- MgTiRhIn in P4mm: r²SCAN plasma frequency 2.13 eV, rms Fermi velocity 3.58 ×10⁵ m/s, resistivity times mean free path 43.4 ×10⁻¹⁶ Ω m², lowest plasma frequency 2.02 eV, highest plasma frequency 2.34 eV, resistivity times mean free path along best axis 39.1 ×10⁻¹⁶ Ω m²
- YLaS2F2 in P4mm, #99: r²SCAN shifted to the HSE06 gap refractive index at 589 nm (across c) 2.47, refractive index at 589 nm (along c) 2.27
- InSmSrBr6 in P-31c, #163: r²SCAN+rVV10 shifted to the HSE06 gap refractive index at 589 nm (across c) 1.97, refractive index at 589 nm (along c) 1.95
- UInCl4 in C2/c, #15: HSE06 theoretical least direct gap 2.88 eV
- TaZr5Ge4 in P4/m, #83: r²SCAN states at the Fermi level 0.60 per eV per atom
- (NH4)2MoO4 in C2/m: r²SCAN+rVV10 electron mass (along b) 3.5 m_e, electron mass (at 7° from a) 3.6 m_e, electron mass (at 7° from the normal to the ab plane) 7.8 m_e
- MoB2O6 in Ibam: r²SCAN shifted to the HSE06 gap onset of direct absorption at 1 per μm 3.97 eV, theoretical onset above band gap 0.01 eV, onset of direct absorption at 10 per μm 4.24 eV, direct absorption at 589 nm 0.00 per μm, efficiency of an ideal solar cell 0.5 μm thick by direct absorption 0.0 %
- Ga6TiSc in P4/mmm, #123: r²SCAN volume 16.1 Å³/atom
- Al4Rh5Fe in P4/mmm, #123: r²SCAN mean Bader basin volume (Fe) 10.2 Å³, mean Bader basin volume (Rh) 20.4 Å³, mean Bader basin volume (Al) 5.0 Å³
- Y12Cu5Al in Immm: r²SCAN field gradient Vzz (Al) -1.01 ×10²¹ V/m², field gradient's asymmetry (Al) 0.85, quadrupole coupling size (Al) 3.57 MHz, highest NQR line (Al) 0.966 MHz
- IrNiBaO6 in P312, #149: HSE06 theoretical band gap 1.75 eV
- barium metastannate in Pnma, #62: r²SCAN bulk over shear modulus 2.43, longitudinal sound speed 4.17 km/s, transverse sound speed 2.15 km/s, mean sound speed 2.41 km/s, Debye temperature 272 K, minimum lattice thermal conductivity 0.68 W/(m K); vs lab value: BaSnO3 (Pm-3m): Debye temperature 522 K (polycrystal, 95% dense, from elastic constants, ultrasonic pulse-echo sound speeds); BaSnO3 (cubic perovskite, Pm-3m): transverse speed of sound 3333 m/s; BaSnO3 (cubic, Pm-3m): longitudinal speed of sound 6373 m/s (ceramic, ultrasonic pulse-echo)